Calculated properties

Calculations on cristobalite-type BAsO<sub>4</sub> with r²SCAN yield a modulus of elasticity in shear of 47 GPa and a Young's modulus of 111 GPa.

With r²SCAN, we obtain for Al2 Ba3 Ge3 (Cmcm) a modulus of elasticity in shear of 22 GPa and a Young's modulus of 54 GPa.

With r²SCAN, we obtain for K1 Pd3 Tl2 (P6/mmm) a modulus of elasticity in shear of 33 GPa and a Young's modulus of 86 GPa.

With r²SCAN+rVV10, we obtain for triclinic CaGe<sub>2</sub>O<sub>5</sub> a modulus of elasticity in shear of 71 GPa and a Young's modulus of 182 GPa.

Calculations on Cu1 P3 Si2 (Cc) with r²SCAN+rVV10 yield a modulus of elasticity in shear of 66 GPa and a Young's modulus of 165 GPa.

With r²SCAN, we obtain for Bi2 Ge1 In4 Te1 (I-42m) a modulus of elasticity in shear of 18 GPa and a Young's modulus of 47 GPa.

With r²SCAN, we obtain for alpha-Ta<sub>2</sub>C (P-3m1) a modulus of elasticity in shear of 149 GPa and a Young's modulus of 378 GPa.

With r²SCAN, we obtain for La2PtCu3 (Imm2) a modulus of elasticity in shear of 15 GPa and a Young's modulus of 43 GPa.

With r²SCAN+rVV10, we obtain for As2 Ba1 Pd2 (I4/mmm) a modulus of elasticity in shear of 38 GPa and a Young's modulus of 100 GPa.

Calculations on CdGaSbS (Pmn21) with r²SCAN yield a modulus of elasticity in shear of 26 GPa and a Young's modulus of 68 GPa.

With r²SCAN+rVV10, we obtain for Ag2 Ga1 In1 Se2 Te2 (C2) a modulus of elasticity in shear of 14 GPa and a Young's modulus of 39 GPa.

Calculations on O6 Sr1 Te1 V1 (P312) with r²SCAN yield a modulus of elasticity in shear of 44 GPa and a Young's modulus of 117 GPa.

With r²SCAN+rVV10, we obtain for Mo2 O8 Sc1 Tl1 (P-3m1) a modulus of elasticity in shear of 20 GPa and a Young's modulus of 51 GPa.

Calculations on CdZn4Te4S (I-4) with r²SCAN+rVV10 yield a modulus of elasticity in shear of 24 GPa and a Young's modulus of 62 GPa.

Calculations on GeSeS (I212121) with r²SCAN+rVV10 yield a modulus of elasticity in shear of 16 GPa and a Young's modulus of 39 GPa.

Calculations on CaLaCu4 (Immm) with r²SCAN yield a modulus of elasticity in shear of 18 GPa and a Young's modulus of 49 GPa.

With r²SCAN+rVV10, we obtain for Cs1 Cu1 S4 Sm2 (Cmcm) a modulus of elasticity in shear of 33 GPa and a Young's modulus of 83 GPa.

Calculations on Ge1 Ho1 Rh1 (Pnma) with r²SCAN yield a modulus of elasticity in shear of 61 GPa and a Young's modulus of 158 GPa.

Calculations on Hf2InN (P63/mmc) with r²SCAN yield a modulus of elasticity in shear of 97 GPa and a Young's modulus of 241 GPa.

Calculations on Co1 Ni2 Sn4 (C2/m) with PBEsol yield a modulus of elasticity in shear of 55 GPa and a Young's modulus of 143 GPa.

With r²SCAN+rVV10, we obtain for Ca1 Ce1 O8 P2 (I-4m2) a modulus of elasticity in shear of 52 GPa and a Young's modulus of 138 GPa.

With r²SCAN, we obtain for NbN (Fm-3m) a modulus of elasticity in shear of 131 GPa and a Young's modulus of 347 GPa. When it is measured, the shear modulus is 165 GPa (Voigt average of elastic constants measured by neutron scattering) and the Young's modulus is 360 GPa (cubic, 298 K).

With r²SCAN, we obtain for N5 Th1 Y4 (C2/m) a modulus of elasticity in shear of 114 GPa and a Young's modulus of 279 GPa.

With r²SCAN, we obtain for Ca4 Hf1 N4 (P-1) a modulus of elasticity in shear of 45 GPa and a Young's modulus of 115 GPa.

With r²SCAN, we obtain for O6 Rb1 Se2 Y1 (Pnma) a modulus of elasticity in shear of 17 GPa and a Young's modulus of 42 GPa.

Calculations on In2 S4 Sc1 (C2/m) with r²SCAN yield a modulus of elasticity in shear of 19 GPa and a Young's modulus of 50 GPa.

Calculations on Ca2 O10 Si2 Ti1 Zr1 (P-1) with r²SCAN yield a modulus of elasticity in shear of 71 GPa and a Young's modulus of 180 GPa.

Calculations on Nb2Se (C2/m) with PBEsol yield a modulus of elasticity in shear of 65 GPa and a Young's modulus of 168 GPa.

Calculations on Al1 Ga1 Mg1 S4 (Pnma) with r²SCAN yield a modulus of elasticity in shear of 39 GPa and a Young's modulus of 98 GPa.

Calculations on Mg2 Rh1 Sc2 (I4/mmm) with r²SCAN yield a modulus of elasticity in shear of 31 GPa and a Young's modulus of 81 GPa.

Calculations on Mn1 Pt1 Sb6 (C2/m) with r²SCAN yield a modulus of elasticity in shear of 38 GPa and a Young's modulus of 91 GPa.

Calculations on Mg1 Se3 Zn2 (Cc) with r²SCAN yield a modulus of elasticity in shear of 25 GPa and a Young's modulus of 65 GPa.